DFT results

GdAgIn6 (Fm-3m) was studied in DFT (r2SCAN), where its max. atomic moment equals 7.19 Bohr magnetons, its spontaneous magnetization equals 0.00 T, its unsigned degree of spin polarisation at EF equals 0.0 % and its lowest energy among non-FM spin configurations, referenced to FM equals -18 meV per magnetic atom.
Within r2SCAN+U, OsFeSr2O6 (P4/m, no. 83) is found to have a max. atomic moment of 3.90 Bohr magnetons, a spontaneous magnetization of 0.00 T and a lowest energy among non-FM spin configurations, referenced to FM of -198 meV per magnetic atom.
Within r2SCAN+rVV10, FeAlO2F2 (I41md) is found to have a max. atomic moment of 3.64 Bohr magnetons, a spontaneous magnetization of 0.00 T and a lowest energy among non-FM spin configurations, referenced to FM of -326.3 meV per magnetic atom.
CrK2Cl4 (C2/m, no. 12) was studied in r2SCAN+rVV10, where its max. atomic moment equals 3.42 Bohr magnetons, its spontaneous magnetization equals 0.00 T and its lowest energy among non-FM spin configurations, referenced to FM equals -5.2 meV per magnetic atom.
Within r2SCAN+U, CrLiO2 (C2/m, no. 12) is found to have a max. atomic moment of 2.35 Bohr magnetons, a spontaneous magnetization of 0.00 T and a lowest energy among non-FM spin configurations, referenced to FM of -70 meV per magnetic atom. In experiments on CrLiO2 (R-3m), the ordered moment is 2.68 μB (for Cr, give or take 0.13).
NbVO3(OH) (P1) was studied in r2SCAN+rVV10, where its max. atomic moment equals 1.93 Bohr magnetons, its spontaneous magnetization equals 0.00 T and its lowest energy among non-FM spin configurations, referenced to FM equals -7 meV per magnetic atom.
Ag3V2F14 (R-3m) was studied in r2SCAN+U (remark: the magnetic order is undecided), where its max. atomic moment equals 0.22 Bohr magnetons, its spontaneous magnetization equals 0.04 T, its unsigned degree of spin polarisation at EF equals 100 % and its lowest energy among non-FM spin configurations, referenced to FM equals 1 meV per magnetic atom.
Within DFT (r2SCAN), CrMnCsSe2 (P42/mmc, no. 131) is found to have a max. atomic moment of 4.03 Bohr magnetons, a spontaneous magnetization of 0.00 T and a lowest energy among non-FM spin configurations, referenced to FM of -543 meV per magnetic atom.
Within DFT (r2SCAN), CaOsO3 (Pnma) (remark: the magnetic order is undecided) is found to have a max. atomic moment of 0.94 Bohr magnetons, a spontaneous magnetization of 0.00 T, an unsigned degree of spin polarisation at EF of 0.0 % and a lowest energy among non-FM spin configurations, referenced to FM of -3 meV per magnetic atom.
zinc-blende MnTe was studied in DFT (r2SCAN), where its max. atomic moment equals 4.36 Bohr magnetons, its spontaneous magnetization equals 0.00 T and its lowest energy among non-FM spin configurations, referenced to FM equals -100 meV per magnetic atom. Measurements on MnTe (NiAs type, P63/mmc) find an ordered moment of 5 μB (for Mn).
Within r2SCAN+U, NiBaF5 (P4/mmm, no. 123) is found to have a max. atomic moment of 0.89 Bohr magnetons, a spontaneous magnetization of 0.00 T and a lowest energy among non-FM spin configurations, referenced to FM of -84 meV per magnetic atom.
Within r2SCAN+U, PdNiK2F6 (P4/mmm, no. 123) is found to have a max. atomic moment of 1.70 Bohr magnetons, a spontaneous magnetization of 0.00 T and a lowest energy among non-FM spin configurations, referenced to FM of -205 meV per magnetic atom.
Ni3O6P (P-3m1, no. 164) was studied in DFT-PBE, where its max. atomic moment equals 1.53 Bohr magnetons, its spontaneous magnetization equals 0.01 T, its unsigned degree of spin polarisation at EF equals 4 % and its lowest energy among non-FM spin configurations, referenced to FM equals -152 meV per magnetic atom.
Within DFT (r2SCAN), Mn2NaRbAs2 (P4/nmm, no. 129) is found to have a max. atomic moment of 4.04 Bohr magnetons, a spontaneous magnetization of 0.00 T and a lowest energy among non-FM spin configurations, referenced to FM of -400 meV per magnetic atom.
Within DFT-PBE, Co2H (Pnnm, no. 58) is found to have a max. atomic moment of 1.46 Bohr magnetons, a spontaneous magnetization of 1.46 T, an unsigned degree of spin polarisation at EF of 57 % and a lowest energy among non-FM spin configurations, referenced to FM of 123 meV per magnetic atom.
BeFeV2As2 (P-4m2, no. 115) was studied in r2SCAN+rVV10, where its max. atomic moment equals 1.80 Bohr magnetons, its spontaneous magnetization equals 0.14 T, its unsigned degree of spin polarisation at EF equals 10 % and its lowest energy among non-FM spin configurations, referenced to FM equals -94 meV per magnetic atom.